DFT results

1. Cu2ZnSnS4 (space group I-42m): PET-OMAD-S (machine-learned potential) mean atomic volume 19 Å^3/atom; vs experiment: Cu2ZnSnS4 (I-4): volume 20.02 Å³/atom (293 K, diffraction)
2. BaHfAg2Sb4 (space group P4mm): LDA ΔH_f -0.4 eV per atom
3. hexagonal La2O3 (space group P-3m1): PET-OMat-S+D3(BJ) (machine-learned potential) mean atomic volume 16 Å^3/atom; vs experiment: La2O3 (Ia-3): volume 18.62 Å³/atom (diffraction)
4. MoWSe2Te2 (space group P3m1): HSE06 calculated band gap 1.0 eV
5. FeAgK2F6 (space group Fm-3m): LDA+U (remark: not the ground state; doubtful) m_e* 7.89 m_0
6. SnCoAg2 (space group Pmm2): PW91 D(E) averaged from about 0.2 eV below to about 0.2 eV above E_F 0.779 states/eV per atom, DOS spin polarization near E_F -60.73 %, largest local magnetic moment (spin contribution) 1.589 μ_B
7. Al3GaP4 (space group P-43m), -0.8% biaxial strain in the (111) plane: r2SCAN+D4 m_h* (harmonic average over directions) 0.332 m_0
8. NaCl-type AgCl, +4.5% shear strain between [001] and [110]: HSE06@PBE calculated minimum direct band gap 4.446 eV; vs experiment: unstrained AgCl (Fm-3m): smallest direct gap 5.15 eV (single crystal, direct transition at zone centre)
9. SnGe2Si2 (space group Cm): TPSS (remark: doubtful: the gap is so narrow that the bands may be inverted) m_e* 0.20 m_0
10. LaMnGa2 (space group P4/mmm): LDA net spin moment 0.7 μ_B/atom
11. Ge2SiN4 (space group P21/m), +3% biaxial strain in the (001) plane: PBE unit-cell parameter a 8.176 Å, b lattice parameter 3.136 Å, unit cell dimension c 7.898 Å, density 4.382 g cm⁻³, nearest-neighbor distance averaged over all atoms 1.805 Å, minimum first-shell distance around Ge 1.858 Å
12. CrHf2N3 (space group C2/c): PBEsol unit-cell parameter a 5.328 Å, b lattice parameter 9.323 Å, unit cell dimension c 5.391 Å, density 11.82 g cm⁻³, nearest-neighbor distance averaged over all atoms 2.160 Å, interaxial angle β in the conventional cell 108.9 °
13. V3GeSe8, ultrathin sheet: revPBE (remark: doubtful) D(E) averaged from about 0.2 eV below to about 0.2 eV above E_F 0.516 states/eV per atom, DOS spin polarization near E_F 14.29 %
14. Al3P2As (space group P3m1), -1.2% biaxial strain in the (0001) plane: PW91 E_strain 3.472 meV/atom, avg. in-plane stress (+ = tension) -2.169 GPa
15. NbV2TaSi4 (space group Pmmm): PBEsol mean atomic volume 14 Å^3/atom
16. Zn2CdTe3 (space group C222_1): PET-OMAD-S+D3(BJ) (machine-learned potential) mean atomic volume 29 Å^3/atom
17. Nb6AsP5 (space group Cm), +1% uniaxial strain along [001]: PBE calculated band gap 0.0 eV
18. LaSrAlTiO6 (space group F-43m): SevenNet-0 (machine-learned potential) bulk modulus B 178 GPa
19. VWBiO6 (space group C2/m): PBE+U largest local magnetic moment (spin contribution) 1.940 μ_B
20. Sn2Ni3Mn3 (space group Amm2), +2.4% biaxial strain in the (001) plane: PBEsol unit-cell parameter a 4.302 Å, b lattice parameter 5.465 Å, unit cell dimension c 9.126 Å, density 8.953 g cm⁻³, nearest-neighbor distance averaged over all atoms 2.518 Å, minimum first-shell distance around Ni 2.477 Å
21. GeSb2S4, ultrathin sheet, on the lattice of GeSb2Se4: LDA (remark: doubtful) E_vac − E_F 6.4 eV
22. Pb3Hf2SnO9 (space group P4mm): PBEsol m_e* 0.33 m_0
23. TiMoN2 (space group P-3m1): rev-vdW-DF2 average band velocity magnitude at E_F 3.645 10⁵ m/s
24. SnSiO4 (space group P2): PBEsol density 3.942 g cm⁻³, nearest-neighbor distance averaged over all atoms 1.720 Å, unit-cell parameter a 5.754 Å, b lattice parameter 4.988 Å, unit cell dimension c 9.283 Å, interaxial angle β in the conventional cell 91.56 °
25. tetragonal ZrO2: r2SCAN (remark: doubtful: two programs disagree under PBEsol) unit cell dimension c 5.228 Å; vs experiment: a = 3.64, c = 5.27 Å (tetragonal, high-temperature phase)
26. ZnMg2O3 (space group P3m1), P3m1 order with 17% unlike pairs: PBEsol ΔH_f -2.3 eV per atom
27. HgLu2S4 (space group Fd-3m): PBE bulk modulus B 64 GPa
28. Ti7C3N4 (space group R3m), -1.5% biaxial strain in the (11-20) plane: PET-MAD-S 1.6 (machine-learned potential) mean atomic volume 10 Å^3/atom
29. Ga3As2Sb (space group Cm), +1.6% uniaxial strain along [001]: PET-OMat-S (machine-learned potential) mean atomic volume 26 Å^3/atom
30. GeSiAs2Cl2 (space group C2): PBE+D3 mean atomic volume 31 Å^3/atom
31. AgGdSSe (space group I4_1md): PBEsol largest local magnetic moment (spin contribution) 6.745 μ_B
32. RuTiBa2O6 (space group P4/mmm), +1% biaxial strain in the (100) plane: PET-OMat-S (machine-learned potential) E_strain 2.204 meV/atom, avg. in-plane stress (+ = tension) 2.679 GPa